PBEsol gives Ga₃AlSb₄ (space group Amm2) (remark: doubtful: the gap is so narrow that the bands may be inverted) an electron effective mass m* of 0.02 m_0. PBEsol gives a neutral vacancy on the Ti sublattice (site 1 of 3) in Ti₃TaRu₃Co (space group P4mm) (32-atom simulation cell) an avg. 1NN radial relaxation around the defect (+ outward, − inward) of 0.000 angstrom and a maximum host-atom displacement of 0.109 angstrom. MACE-MPA-0 (machine-learned potential) predicts that Ga at the Ge position (site 1 of 3) in Ti₅Pt₃Ni₂Ge₅ (space group C2) (substituted fraction x = 1/10) has a substitution energy E_sub of 0.3 eV. PBEsol predicts that the (100) surface plane of Sc₄FeCo₃ (space group I4/mmm) (8.7 Å thin film) (remark: doubtful) has a net magnetic moment μ of 0.2 μB/atom. PET-OMat-S (machine-learned potential) predicts that the (001) surface plane of La₂PdAs (space group Cmcm) (8.7 Å thin film) has a surface energy σ of 1.0 J m-2. In experiments on In3Al2P5 (alloy, P63mc), the band gap is 2.23 eV (nanostructure, 300 K, photoluminescence). PBEsol gives the (010) surface of In3Al2P5 (space group C2/m) (5.6 Å film) a calculated energy band gap of 0.0 eV. r2SCAN gives YAlNb₂O₈ (space group C2) a volume of 11 Å³/atom. PBEsol predicts that the (100) surface plane of Sr₄Sb₂N (space group I4/mmm) (5.0 Å thin film) has a surface energy σ of 0.6 J m-2. r²SCAN+SOC gives the (110) surface plane of TaMo₁₀ (space group C2/m) (12.4 Å thin film) a calculated energy band gap of 0.0 eV. LDA predicts that Mg2VI6 (space group C2/m) (remark: doubtful) has a harmonic mean of the directional hole effective masses of 4.545 m_0. r2SCAN predicts that Na at the Ca position in antiperovskite Ca₃SnO (space group Pm3̄m) (Na doping level: 4.76%) has a lattice parameter a of 4.812 angstrom, an average distance from the dopant site to its 2 nearest neighbors of 2.490 angstrom and a change in average atomic volume of -0.354 %. OFR2 predicts that the (100) surface plane of SnGeTe₂ (space group Fdd2) (19.4 Å thin film) has an EA of 4.1 eV. r2SCAN predicts that Al₂PAs (space group R3̄m) has a DOS within ~0.2 eV of E_F of 0.277 states/eV per atom. PBEsol gives Nb at the Hf position in Hf₂S (space group P6₃/mmc) (substituted fraction x = 1/16) a substitution energy E_sub of 0.9 eV. HISS predicts that a neutral vacancy on the Sn sublattice in ZrCu₂Sn (space group P6₃/mmc) (32-atom simulation cell) has a DOS within ~0.4 eV of E_F of 0.219 states/eV per atom. HSEsol gives the (001) surface plane of PbCdOCl₂ (space group P2₁/c) (8.9 Å thin film) a calculated energy band gap of 3.6 eV. HLE17 gives a neutral vacancy on the N sublattice (site 5 of 8) in GaAl₄B₃N₈ (space group Cm) (48-atom simulation cell) a net magnetic moment of the simulation cell (spin only) of 1.004 Bohr magnetons and a max. atomic spin moment m_s of 0.137 Bohr magnetons. r2SCAN predicts that Te at the Ta position in double perovskite Sr₂AlTaO₆ (substituted fraction x = 1/4) has a substitution energy E_sub of 8.8 eV. PBEsol+D3(BJ) gives the (100) surface plane of CsAgBr₂ (space group P4/nmm) (10.4 Å thin film) (remark: doubtful: it includes the strain energy of another functional's geometry) a surface energy σ of 0.4 J m-2. r2SCAN predicts that the (0001) surface plane of ScPd₂In₂ (space group P3̄m1) (10.9 Å thin film) has an average nearest-neighbour interatomic distance of 2.719 angstrom, a distance between the top and bottom atomic planes of the slab of 9.182 angstrom and a shortest interatomic contact of 2.693 angstrom. HSE06 gives the (112̄0) surface plane of LiGeBiTe₃ (space group P3m1) (8.5 Å thin film) a calculated energy band gap of 1.4 eV. LDA predicts that the (101) surface plane of SrMnSb₂ (space group P4/nmm) (8.1 Å thin film) (remark: not the ground state) has a DOS within ~0.2 eV of E_F of 0.570 states/eV per atom, a spin polarisation in the vicinity of the Fermi level of 11.84 % and a max. atomic spin moment m_s of 2.492 Bohr magnetons. Experiment gives undoped ScCuO2 (3-layer polytype, R-3m) an optical gap of 3.88 eV (powder, UV-vis absorption spectra). r2SCAN predicts that Ge at the Cu position in delafossite ScCuO₂ (space group R3̄m) (substituted fraction x = 1/7) has a calculated largest gap near E_F of 1.268 eV and a calculated ε(lowest unoccupied) − ε(highest occupied) of 0.000 eV. MACE-MPA-0 (machine-learned potential) predicts that ScNbFeSi₂ (space group C2/m) has an E_f of -0.7 eV/atom.